Calculated properties

- Ti2CuSb3 (P-4m2): DFT-r2SCAN lattice parameter a 3.792 Å, cell parameter along the c axis 8.257 Å, mass density 7.335 g/cc, mean nearest-neighbour (NN) spacing 2.782 Å, minimum distance from Sb to its nearest neighbors 2.682 Å, first-shell Sb bond distance (max.) 2.994 Å; vs measured: a = 3.924, c = 8.645 Å (diffraction)
- VNb2TaN4 (Pmm2), at 6 gigapascals: DFT-r2SCAN lattice parameter a 2.891 Å, b lattice parameter 5.627 Å, cell parameter along the c axis 4.989 Å, mass density 9.691 g/cc, mean nearest-neighbour (NN) spacing 2.159 Å, minimum distance from Ta to its nearest neighbors 2.150 Å
- AgCuCo4 (P4/mmm): DFT-r2SCAN lattice parameter a 2.600 Å, cell parameter along the c axis 10.75 Å, mass density 9.309 g/cc, mean nearest-neighbour (NN) spacing 2.456 Å
- AgAlSe2 (P-4m2), +1.5% biaxial strain in the (001) plane: DFT-HSE06 lattice parameter a 4.005 Å, cell parameter along the c axis 6.242 Å, mass density 4.856 g/cc, mean nearest-neighbour (NN) spacing 2.484 Å, minimum distance from Al to its nearest neighbors 2.425 Å, first-shell Al bond distance (max.) 2.425 Å; vs measured: unstrained AgAlSe2 (chalcopyrite, I-42d): density 5.07 g/cm³ (X-ray)
- WV3Si2C6 (P3m1), P3m1 ordered phase, 0% dissimilar pairs: DFT-PBEsol lattice parameter a 3.110 Å, cell parameter along the c axis 16.02 Å, mass density 5.754 g/cc, mean nearest-neighbour (NN) spacing 1.913 Å
- Ge7Si2C (R3m), at 12 gigapascals: DFT-r2SCAN lattice parameter a 3.679 Å, cell parameter along the c axis 45.75 Å, mass density 5.355 g/cc, mean nearest-neighbour (NN) spacing 2.220 Å, minimum distance from Ge to its nearest neighbors 1.966 Å, first-shell Ge bond distance (max.) 2.341 Å
- AuY4AsSe2 (P2/m): DFT-r2SCAN lattice parameter a 7.138 Å, b lattice parameter 4.056 Å, cell parameter along the c axis 7.217 Å, mass density 6.589 g/cc, mean nearest-neighbour (NN) spacing 2.896 Å
- SiSn (Cm): DFT-r2SCAN lattice parameter a 11.70 Å, b lattice parameter 4.231 Å, cell parameter along the c axis 14.25 Å, mass density 4.148 g/cc, mean nearest-neighbour (NN) spacing 2.503 Å, β angle of the conventional unit cell 91.20 °
- C16H10HgN4O2 (P-1), at 4.5 GPa: r2SCAN+D3(BJ) lattice parameter a 4.433 Å, b lattice parameter 6.729 Å, cell parameter along the c axis 10.59 Å, mass density 2.848 g/cc, mean nearest-neighbour (NN) spacing 1.193 Å, minimum distance from C to its nearest neighbors 1.078 Å; vs measured: C16H10HgN4O2 (P-1): a = 4.555, b = 7.537, c = 10.635 Å (single crystal, 85 K, single-crystal X-ray diffraction, on the paper's own axes)
- AuPt2Ni2Sc (Imm2), +0.8% isotropic strain within the (001) plane: DFT-r2SCAN lattice parameter a 4.903 Å, b lattice parameter 5.334 Å, cell parameter along the c axis 6.908 Å, mass density 13.78 g/cc, mean nearest-neighbour (NN) spacing 2.592 Å, minimum distance from Sc to its nearest neighbors 2.876 Å
- FeSc2BaO6 (R-3): DFT-r2SCAN lattice parameter a 5.742 Å, cell parameter along the c axis 13.92 Å, mass density 4.750 g/cc, mean nearest-neighbour (NN) spacing 2.013 Å
- AlRuZr4C2 (P-6m2): DFT-r2SCAN lattice parameter a 3.282 Å, cell parameter along the c axis 14.13 Å, mass density 6.510 g/cc, mean nearest-neighbour (NN) spacing 2.452 Å
- PdZrSi (Pnma): DFT-r2SCAN lattice parameter a 6.643 Å, b lattice parameter 3.896 Å, cell parameter along the c axis 7.617 Å, mass density 7.606 g/cc, mean nearest-neighbour (NN) spacing 2.577 Å, minimum pair distance r_min around Pd sites 2.484 Å; vs measured: a = 6.59, b = 3.89, c = 7.57 Å (quoted from experiment, on the paper's own axes)
- InCu2AgCo2 (P3m1): DFT-PBEsol lattice parameter a 4.200 Å, cell parameter along the c axis 5.222 Å, mass density 9.737 g/cc, mean nearest-neighbour (NN) spacing 2.544 Å
- FePtCuNi2 (Pm), Pm order with 47% unlike pairs: DFT-PBEsol lattice parameter a 4.499 Å, b lattice parameter 2.595 Å, cell parameter along the c axis 10.37 Å, mass density 11.97 g/cc, mean nearest-neighbour (NN) spacing 2.481 Å, β angle of the conventional unit cell 98.39 °
- GeSi3C3 (R3m): DFT-r2SCAN lattice parameter a 3.024 Å, cell parameter along the c axis 64.89 Å, mass density 3.739 g/cc, mean nearest-neighbour (NN) spacing 1.922 Å, minimum distance from Ge to its nearest neighbors 1.916 Å, first-shell Ge bond distance (max.) 3.024 Å
- NiCr5Te8 (P2/m), -1% isotropic strain within the (001) plane: DFT-PBEsol lattice parameter a 6.677 Å, b lattice parameter 3.853 Å, cell parameter along the c axis 11.86 Å, mass density 7.291 g/cc, mean nearest-neighbour (NN) spacing 2.656 Å, minimum distance from Ni to its nearest neighbors 2.634 Å
- barium azide (P2_1/m): DFT-PBEsol lattice parameter a 5.420 Å, b lattice parameter 4.331 Å, cell parameter along the c axis 9.533 Å, mass density 3.330 g/cc, mean nearest-neighbour (NN) spacing 1.418 Å, β angle of the conventional unit cell 99.32 °; vs measured: a = 5.448, b = 4.399, c = 9.613 Å (single crystal, single-crystal X-ray diffraction, on the paper's own axes), density 3.22 g/cm³
- AuPd3Cr (C2/c), spin-polarized, FM: DFT-PBEsol lattice parameter a 4.762 Å, b lattice parameter 13.83 Å, cell parameter along the c axis 4.751 Å, mass density 12.72 g/cc, mean nearest-neighbour (NN) spacing 2.733 Å, β angle of the conventional unit cell 108.6 °
- AlAg2ZnBa4 (Pmm2), Pmm2 ordered phase, 50% dissimilar pairs: DFT-r2SCAN lattice parameter a 4.793 Å, b lattice parameter 5.178 Å, cell parameter along the c axis 11.71 Å, mass density 4.897 g/cc, mean nearest-neighbour (NN) spacing 3.064 Å
- Mg4Cd2S5Se (P3m1): DFT-HSE06 lattice parameter a 4.089 Å, cell parameter along the c axis 20.01 Å, mass density 3.217 g/cc, mean nearest-neighbour (NN) spacing 2.485 Å, minimum distance from Se to its nearest neighbors 2.573 Å, first-shell Se bond distance (max.) 2.600 Å
- Mn2Cl2BrI (Cm), spins parallel: rev-vdW-DF2 lattice parameter a 6.641 Å, b lattice parameter 3.834 Å, cell parameter along the c axis 12.44 Å, mass density 4.132 g/cc, mean nearest-neighbour (NN) spacing 2.633 Å
- rhombohedral perovskite NiLaO3: DFT-r2SCAN lattice parameter a 5.430 Å, cell parameter along the c axis 13.07 Å, mass density 7.331 g/cc, mean nearest-neighbour (NN) spacing 2.033 Å; vs measured: a = 3.84 Å (pseudocubic perovskite), density 7.219 g/cm³ (rhombohedral)
- Cu3Au (Pmm2): DFT-r2SCAN lattice parameter a 2.701 Å, b lattice parameter 4.298 Å, cell parameter along the c axis 4.549 Å, mass density 12.19 g/cc, mean nearest-neighbour (NN) spacing 2.580 Å